Compound & Space group & Case & Theory & Remark & Mean atomic volume [Å³ per atom] & expt. \\
\hline
orthorhombic molybdenum ditelluride & Pnnm & - & HSE & - & 23.1 & MoTe2 (P63/mmc): volume = 24.96 Å³/atom (diffraction) \\
tetragonal AgCCuY$_2$ & P4/mmm & - & GGA-PBEsol & - & 18.3 & - \\
tetragonal CaCoGeSi$_2$ & I4mm & - & HSE & - & 16.1 & - \\
orthorhombic Ca$_3$Lu$_2$Rh$_6$Y & Cmmm & - & HSE & - & 19.5 & - \\
cubic CaKNaSn & F$\bar{4}$3m & - & optB88-vdW & - & 30.3 & - \\
Ti₂NbGeSi₅ & C2, No. 5 & - & r2SCAN+SOC & - & 14.5 & - \\
orthorhombic As$_2$BIn$_3$P$_2$ & Amm2 & - & PET-MAD-S 1.6 (machine-learned potential) & - & 23.0 & - \\
monoclinic Br$_2$I$_2$OTlW & C2/m & - & vdW-DF3-opt2 & - & 28.6 & - \\
NbMo3 & Immm & at 8 GPa & PET-OMAD-S (machine-learned potential) & - & 15.3 & - \\
tetragonal gadolinium fluorosulfide & P4/nmm & - & GGA-PBEsol & - & 16.3 & volume = 16.75 Å³/atom (diffraction) \\
ZrPt2SSe5 & P3m1 & +1.5% uniaxial strain along [0001] & GFN1-xTB (tight binding) & doubtful: it relaxed to a cell whose proportions differ from the given one's by over 8% & 19.9 & - \\
cubic AuZn$_3$ & Pm$\bar{3}$m & - & GGA-PBEsol & - & 14.6 & AuZn3 (Pm-3n): volume = 15.43 Å³/atom (diffraction) \\
Y2RhPd & Fm-3m & - & GGA-PBEsol & - & 20.1 & - \\
triclinic AgF$_6$Si & P$\bar{1}$ & - & GGA-PBEsol & - & 12.5 & - \\
tetragonal zinc silicon phosphide & P$\bar{4}$m2 & - & vdW-DF3-opt2 & - & 19.0 & - \\
BaSrGa & F-43m & - & HISS & - & 43.2 & - \\